Computed values

[PBEsol] TiSn₃S₆Se₂ (space group C2, No. 5), under 1.5 GPa pressure: atomic volume = 22.3 Å3/atom
[PBEsol] YbPd2Pt (space group P4/mmm), -1.6% biaxial strain in the (001) plane: atomic volume = 15.6 Å3/atom
[MACE-MPA-0 (machine-learned potential)] USn (space group R-3m): atomic volume = 23.9 Å3/atom
[LDA] Ca₂N₂S (space group C2/c, No. 15), under 4 GPa pressure: atomic volume = 15.3 Å3/atom
[r2SCAN] Ta₆W (space group C2/m, No. 12), +1.5% (010) biaxial strain: atomic volume = 18.0 Å3/atom
[PET-MAD-S 1.6+D3(BJ) (machine-learned potential)] Sr₄TeSe₃ (space group Imma, No. 74): atomic volume = 31.9 Å3/atom
[r2SCAN] Rb₂CdGeSe₄ (space group I-4, No. 82), ordered I-4 structure with 33% unlike-atom pairs: atomic volume = 33.7 Å3/atom
[r2SCAN] CaPbSn₂O₆ (space group Pmm2, No. 25), under 12 GPa pressure: atomic volume = 12.6 Å3/atom
[r2SCAN+D3(BJ)] C10H12P2O4 (space group P-1): atomic volume = 10.5 Å3/atom
[PBEsol] Ba₄Co₄SiGe₃ (space group I4mm, No. 107), -1% (001) biaxial strain: atomic volume = 25.3 Å3/atom
[PET-OMAD-S (machine-learned potential)] WPt5 (space group P-62m): atomic volume = 15.0 Å3/atom
[PBEsol] CuV₂Se₄ (space group C2/m, No. 12): atomic volume = 17.0 Å3/atom
[MACE-MPA-0 (machine-learned potential)] Rb₂Sb₂OSe₃ (space group P1, No. 1): atomic volume = 36.1 Å3/atom
[HSE06] B-ditantalum pentoxide, -4.5% [100] uniaxial strain: atomic volume = 11.8 Å3/atom [observed: unstrained Ta2O5 (Pmmm): volume = 12.73 Å³/atom (diffraction)]
[vdW-DF] LuHI₂ (space group P6₃/mmc, No. 194): atomic volume = 28.0 Å3/atom
[r2SCAN+rVV10] Lu₂Cu₂SrPbTe₆ (space group Amm2, No. 38): atomic volume = 28.2 Å3/atom